Calculated properties

As measured, unstrained InSe (gamma (layered), R3m) has a highest zone-centre phonon of 227 cm⁻¹ (Raman). When rock salt InSe (+2% uniaxial strain parallel to [001]) is calculated with PET-OMAD-S (machine-learned potential) (remark: without LO-TO splitting), the highest optical phonon frequency at Γ is 109 1/cm.
We ran HISS on cubic ordered Ba0.5Sr0.5NbO3 in Fm-3m, cubic (at 10 GPa) (remark: without LO-TO splitting) and found that its highest optical phonon frequency at Γ is 804 1/cm.